r²SCAN+D3(BJ) gives Sn7GeAs8Se8 (space group P2) (at 1 GPa) a volume of 27.7 A^3/atom.
DFT (PBEsol) predicts that V2In2N (space group R-3m) (remark: doubtful: the cell may not be fully relaxed) has a lowest zone-centre optic mode frequency (negative when imaginary) of 54.94 cm^-1.
PBE0-1/3 gives Al2 As4 In4 N1 Sb1 (space group Pm) (ε = +1.5% along [100], all other strain components zero) a theoretical minimum vertical band gap of 0.785 eV, a strain energy per atom of 2.087 meV per atom and a uniaxial stress (tension positive) of 1.775 GPa.
WC gives hafnium aluminum carbide (Hf2AlC) (space group R3m) (remark: doubtful: it includes the strain energy of another functional's geometry) an E_f of -0.72 eV atom⁻¹.
SCAN+rVV10 gives Ge2Sn (space group P4/nmm) an electronic density of states near the Fermi level (within about 0.2 eV) of 0.473 states/eV per atom.
DFT (PBEsol) predicts that ScAlN2 (space group C2/m) (remark: without LO-TO splitting) has a highest-frequency Γ mode without LO–TO splitting of 699 cm^-1.
r²SCAN+SOC predicts that B19 CdAu has a volume of 18.7 A^3/atom. When it is measured, the volume is 18.27 Å³/atom (diffraction).
PBEsol+D3 predicts that RbLiCd3O4 (space group Cm) has a theoretical minimum vertical band gap of 0.738 eV.
hybrid DFT (HSE06) gives zirconium tantalum gallium carbide (ZrTaGaC) (space group P-3m1) a theoretical bandgap of 0.00 eV.
rev-vdW-DF2 predicts that gold tin antimonide (AuSn2Sb) (space group R3m) (remark: doubtful: it includes the strain energy of another functional's geometry) has an E_f of -0.04 eV atom⁻¹.
DD-RSH-CAM gives H2 In1 N1 (space group P3m1) a theoretical minimum vertical band gap of 3.938 eV.
DFT (r2SCAN) gives lanthanum platinum antimonide (LaPtSb) (space group P63/mmc) a D_calc of 9.871 g/cc, a mean distance to the closest neighbouring atom of 2.892 angstrom, an a-axis lattice constant of 4.583 angstrom, a cell parameter along the c axis of 8.428 angstrom and an average distance from the Sb site to its 3 nearest neighbors of 2.646 angstrom.
EAM (force field) gives the Ti-Co-Cu compound Ti2Co2Cu (space group Immm) (remark: without LO-TO splitting) a highest-frequency Γ mode without LO–TO splitting of 348 cm^-1.
hybrid DFT (HSE06) predicts that Ag4 Ge1 S6 Si1 (space group Cm) has a theoretical bandgap of 1.11 eV.
MACE-MPA-0 (machine-learned potential) gives spinel MgV2O4 (+3% biaxial strain parallel to (001)) (remark: not the ground state) a strain energy per atom of 12.18 meV per atom and an average of the two in-plane principal stresses (tension taken as positive) of 5.674 GPa.
r²SCAN+D3(BJ) predicts that H2 Se1 Sr2 (space group I4/mmm) (shear strain of +6.75% between the [110] and [001] directions) has a lowest zone-centre optic mode frequency (negative when imaginary) of 85.39 cm^-1, a relative permittivity εr (electronic contribution, averaged over directions) of 4.585 and an isotropically averaged refractive index n(λ → ∞) of 2.141.
hybrid DFT (HSE06) predicts that Pt5Au (space group P4/mmm) has a volume of 15.5 A^3/atom.
PET-OMAD-S (machine-learned potential) predicts that the V-W compound VW4 (space group R-3m) has a VRH shear modulus G of 106.6 GPa, an E_VRH of 282.7 GPa, an elastic stiffness c11 of 414.0 GPa, an elastic stiffness c12 of 201.3 GPa, an elastic stiffness c13 of 199.4 GPa and an elastic stiffness c33 of 413.1 GPa.
DFT (r2SCAN) predicts that zirconium hafnium oxide (ZrHf2O6) (space group Cm) (remark: doubtful: two programs disagree under PBEsol) has an E_f of -3.62 eV atom⁻¹.
r²SCAN+rVV10 gives Bi2 Ge1 Se1 Te3 (space group R3m) (+2.4% biaxial strain parallel to (11-20)) a perpendicular strain ε⊥ along the (11-20) normal of -1.239 %.
DFT (PBEsol) predicts that calcium magnesium selenide (CaMgSe2) (space group R3m) has a lowest zone-centre optic mode frequency (negative when imaginary) of 104.0 cm^-1, a relative permittivity εr (electronic contribution, averaged over directions) of 6.337, an isotropically averaged refractive index n(λ → ∞) of 2.517 and a linear birefringence (e-ray index minus o-ray index) of 0.098.
DFT (PBEsol) gives strontium tetrasulfide (SrS4) (space group C2/c) a S-site bond distance averaged over the first neighbor shell of 2.010 angstrom.
DFT (PBEsol) predicts that KRuO3 (space group P21/m) (remark: doubtful) has a volume of 14.0 A^3/atom.
DFT (r2SCAN) gives Al3 B2 P5 (space group R3m) a lowest zone-centre optic mode frequency (negative when imaginary) of 80.61 cm^-1, an isotropic average of the lattice thermal conductivity tensor at 300 K of 30.86 W/(m·K), a lattice thermal conductivity perpendicular to the c axis at 300 K of 33.49 W/(m·K) and a κl,avg (300 K, no isotope scattering) of 31.06 W/(m·K).